{"compound": "SrRu₂GeO₆", "space_group": "P4/mmm, tetragonal", "system": "external pressure of 2 GPa", "method": "PBEsol", "cell volume per atom [Å3/atom]": 11.6}
{"compound": "Ga₆SbAs₅", "space_group": "P3m1, trigonal", "method": "PBEsol", "cell volume per atom [Å3/atom]": 24.0}
{"compound": "MnSnCl6", "space_group": "R3", "method": "rev-vdW-DF2", "cell volume per atom [Å3/atom]": 25.3}
{"compound": "fcc platinum", "method": "GFN1-xTB (tight binding)", "cell volume per atom [Å3/atom]": 17.3, "measured": "volume = 15.09 Å³/atom (diffraction)"}
{"compound": "Zn₂SSe", "space_group": "P3m1, trigonal", "system": "(0001) plane strained biaxially by +4.5%", "method": "PET-OMat-S (machine-learned potential)", "cell volume per atom [Å3/atom]": 23.3}
{"compound": "BaB2ZrO6", "space_group": "R-3", "system": "-2% biaxial strain in the (0001) plane", "method": "PET-OMAD-S+D3(BJ) (machine-learned potential)", "cell volume per atom [Å3/atom]": 12.7, "measured": "unstrained BaB2ZrO6 (R3c): volume = 13.07 Å³/atom (diffraction)"}
{"compound": "kappa-Fe₃AlC", "method": "r2SCAN", "remark": "doubtful", "cell volume per atom [Å3/atom]": 10.9}
{"compound": "TaZrN", "space_group": "P4/nmm, tetragonal", "method": "r2SCAN", "cell volume per atom [Å3/atom]": 14.8}
{"compound": "CuHfTiBi3", "space_group": "Pmm2", "method": "PET-OMAD-S (machine-learned potential)", "cell volume per atom [Å3/atom]": 22.0}
{"compound": "Hf4ZnSi", "space_group": "I422", "system": "+2% uniaxial strain along [110]", "method": "PBE", "cell volume per atom [Å3/atom]": 19.3}
{"compound": "Ni₅Zn₄Ga", "space_group": "P4/m, tetragonal", "system": "ε_[001] = -3.6%, uniaxial", "method": "r2SCAN", "cell volume per atom [Å3/atom]": 11.6}
{"compound": "ZnIn₂Te₄ (zinc indium telluride)", "space_group": "I4̄, tetragonal", "method": "PET-OMAD-S (machine-learned potential)", "cell volume per atom [Å3/atom]": 32.6}